Simulation summary

Calculations on Fe5Co3Pt2 in P4/mmm (-3% biaxial strain in the (001) plane) with MS2 yield a theoretical energy band gap of 0.00 eV. With PBEsol, we obtain for NiRh2 in I4/mmm (on the lattice of NiCu2) a theoretical energy band gap of 0.00 eV. Calculations on orthorhombic ordered In0.5Al0.5P0.5Sb0.5 in Pmm2 (at the lattice parameters of GaAlPSb) with HSE06 yield a theoretical energy band gap of 1.09 eV. With r2SCAN, we obtain for hexagonal Mg14ZnSb in P-6m2 a theoretical energy band gap of 0.00 eV. Calculations on tetragonal BiSb in P4/mmm with PBE yield a theoretical energy band gap of 0.00 eV. Experimentally, unstrained ZnS (2H, P63mc) has a band gap of 3.91 eV (2 K, gap at Gamma). With PBEsol, we obtain for wurtzite ZnS (-0.5% uniaxial deformation along [0001]) a theoretical energy band gap of 2.19 eV. With r2SCAN+rVV10, we obtain for TmLi2In in Fm-3m a theoretical energy band gap of 0.00 eV. Calculations on VNbN2 in P321 with PBEsol yield a theoretical energy band gap of 0.00 eV. Calculations on tetragonal Au2GaSn2Sb in P-4m2 with PBEsol yield a theoretical energy band gap of 0.00 eV. Calculations on hexagonal CrTi6C4Si in P-6m2 with r2SCAN yield a theoretical energy band gap of 0.00 eV. With HSE03, we obtain for an isolated sheet of BiSbTe3 a theoretical energy band gap of 1.04 eV. Calculations on orthorhombic Fe2MnPt3Ni2 in Pmmm with PW91 yield a theoretical energy band gap of 0.00 eV. With r2SCAN, we obtain for Li2TaNbO6 in R3 a theoretical energy band gap of 3.94 eV. In the lab, WSSe (R3m) shows an optical gap of 1.84 eV (film, 1 layer, photoluminescence band centre). With HSE06@PBE, we obtain for rhombohedral WSSe in R3m (external pressure of 1 GPa) a theoretical energy band gap of 1.17 eV. With PBEsol, we obtain for tetragonal ordered Ba0.5Sr0.5HfO3 in P4/mmm (biaxial ε_∥ = -1.5%, (001) plane) a theoretical energy band gap of 3.55 eV. Calculations on trigonal Al3PAsSb in P3m1 with PBEsol yield a theoretical energy band gap of 0.51 eV. With vdW-DF, we obtain for trigonal ordered W0.25Mo0.75SSe in P3m1 (+1.5% uniaxial deformation along [11-20]) a theoretical energy band gap of 0.53 eV. Calculations on orthorhombic ordered Sn0.25Si0.75O2 in Immm (-3% (001) biaxial strain, out-of-plane dimension fixed) with HSE06@PBE yield a theoretical energy band gap of 6.17 eV. With B3PW91, we obtain for BiSbS3 in R3m a theoretical energy band gap of 1.20 eV. Calculations on rhombohedral LuInGa2O6 in R3 with PBEsol yield a theoretical energy band gap of 2.54 eV. As measured, unstrained BN (hexagonal, P63/mmc) has a band gap of 5.9 eV (direct). Calculations on h-BN (biaxial ε_∥ = +1.5%, (0001) plane) with non-SCC DFTB+LJ (tight binding) yield a theoretical energy band gap of 3.38 eV. Measurements on KI (rocksalt, Fm-3m) at ambient pressure find a band gap of 6.0 eV. Calculations on KI in Fm-3m (at 3 GPa) with GW (G₀W₀@LDA) yield a theoretical energy band gap of 6.31 eV. With PBEsol, we obtain for monoclinic MnFe4Co3 in Pm (-1.5% uniaxial deformation along [001], cell otherwise fixed) a theoretical energy band gap of 0.00 eV. In the lab, AgGaSe2 (I-42d) shows a band gap of 1.8 eV (powder, optical band gap). With HSE06@PBE, we obtain for chalcopyrite AgGaSe2 a theoretical energy band gap of 1.10 eV.